Within GGA-PBE, Sn2SiGeO8 [Immm] is found to have a V/N of 10.7 Å³ per atom.
Within LDA, O4Sn3Zn [P4mm] is found to have a V/N of 16.5 Å³ per atom.
Within PBE+D3, MgPbGe2N4 [Cm] (at 10 GPa) is found to have a V/N of 13.1 Å³ per atom.
Within WC, Al4As3In2Sb3 [Cm] is found to have a V/N of 28.0 Å³ per atom.
Within r²SCAN, AlC2MgTi6 [P4/mmm] is found to have a V/N of 14.9 Å³ per atom.
Within PET-MAD-S 1.6+D3(BJ) (machine-learned potential), ScInN2 [R-3m] (at 6 GPa) is found to have a V/N of 11.4 Å³ per atom.
Within SevenNet-0 (machine-learned potential), AlCr4CuS8 [F-43m] (at 9 GPa) is found to have a V/N of 16.2 Å³ per atom.
When LaCoO3 (Pm-3m) is measured, the volume is 11.15 Å³/atom (diffraction). LaCoO3 [R-3c] was studied in GGA-PBEsol, where its V/N equals 10.9 Å³ per atom.
As measured, SrTiO3 (Pm-3m) has a volume of 11.85 Å³/atom (diffraction). cubic SrTiO3 [Pm-3m] was studied in GGA-PBE, where its V/N equals 12.3 Å³ per atom.
Within r²SCAN+rVV10, Ga2NP [P-4m2] (at 4 GPa) is found to have a V/N of 14.9 Å³ per atom.
As measured, Ni (Fm-3m) at ambient pressure has a volume of 10.94 Å³/atom (293 K, diffraction). hcp Ni [P63/mmc] (at 4.5 GPa) was studied in LDA, where its V/N equals 9.9 Å³ per atom.
In the lab, MgV2O6 (C2/m) at ambient pressure shows a volume of 11.28 Å³/atom (diffraction). Within PET-MAD-S 1.6 (machine-learned potential), MgV2O6 [C2/m] (at 8 GPa) is found to have a V/N of 10.3 Å³ per atom.
CrN2Ti [P-3m1] (-0.5% (0001) biaxial strain) was studied in PET-OMat-S (machine-learned potential), where its V/N equals 9.2 Å³ per atom.
Sn3SiO8 [R-3] (+0.5% biaxial strain in the (0001) plane) was studied in rigid-ion Morse (force field), where its V/N equals 10.4 Å³ per atom.
Within GGA-PBEsol, Nb2Ru9Ta [P-3m1] (-1.6% (10-10) biaxial strain) is found to have a V/N of 14.0 Å³ per atom.
FPW [P-6m2] was studied in rev-vdW-DF2, where its V/N equals 15.0 Å³ per atom.
Experiment gives CuORb (I4/mmm) a volume of 22.04 Å³/atom (diffraction). Within GGA-PBEsol, CuORb [I4/mmm] is found to have a V/N of 21.4 Å³ per atom.
Within GGA-PBEsol, AlGa4InSb6 [R3] is found to have a V/N of 29.6 Å³ per atom.
Experimentally, Rb2TeCl6 (Fm-3m) has a volume of 29.77 Å³/atom (diffraction). Within GGA-PBE, vacancy-ordered double perovskite rubidium hexachlorotellurate is found to have a V/N of 32.4 Å³ per atom.
CoMgO2 [Cm] (+0.5% (100) biaxial strain) was studied in rigid-ion Morse (force field), where its V/N equals 12.1 Å³ per atom.
When AsSe (P21/c) is measured, the volume is 26.63 Å³/atom (diffraction). Within GGA-PBEsol, AsSe (arsenic monoselenide) [Fm-3m] is found to have a V/N of 21.6 Å³ per atom.
TaWO4 [P-6m2] was studied in rVV10, where its V/N equals 12.2 Å³ per atom.
Experimentally, MnNi2Sb (Fm-3m) has a volume of 13.50 Å³/atom (diffraction). MnNi2Sb [P63/mmc] was studied in GGA-PBEsol, where its V/N equals 14.1 Å³ per atom.
Within PET-OMat-S (machine-learned potential), ReRh2Si2Y [Cmmm] is found to have a V/N of 16.5 Å³ per atom.
MgO2Sn [Pm] was studied in PET-OMat-S (machine-learned potential), where its V/N equals 17.1 Å³ per atom.
C8NbSi7 [P3m1] (+1.5% (0001) biaxial strain) was studied in PET-MAD-S 1.6 (machine-learned potential), where its V/N equals 11.1 Å³ per atom.
Mg4SeTe3 [Cm] (+1.5% (001) biaxial strain) was studied in PET-OMAD-S (machine-learned potential), where its V/N equals 31.8 Å³ per atom.
Within MACE-MPA-0 (machine-learned potential), Al2C4Ta3Ti3 [P-3m1] (-0.8% (11-20) biaxial strain) is found to have a V/N of 12.8 Å³ per atom.
Al6CoIr5 [Cmmm] (uniaxial [100] strain of +1%) was studied in PET-OMat-S (machine-learned potential), where its V/N equals 13.5 Å³ per atom.
AgCCd2Cl [Pmm2] (Pmm2 ordered phase) was studied in PET-OMAD-S (machine-learned potential), where its V/N equals 17.7 Å³ per atom.
Within EAM (force field), CoFe2Ni [Cm] (at 10 GPa) is found to have a V/N of 10.7 Å³ per atom.
In the lab, Na3Sb (P63/mmc) shows a volume of 29.48 Å³/atom (diffraction). Within GGA-PBEsol, Na3Sb (sodium antimonide) [Pmm2] is found to have a V/N of 27.7 Å³ per atom.